Q: What does SevenNet-l3i5+D3(BJ) (machine-learned potential) give for C18H15BrF3NO (space group P1, no. 1)?
A: The volume per atom is 10.2 Å3/atom.
As measured, it has a volume of 10.73 Å³/atom (233 K, diffraction).

Task: estimate the LDA result for TiFeCoIn (space group F-43m).
Answer: volume per atom 12.9 Å3/atom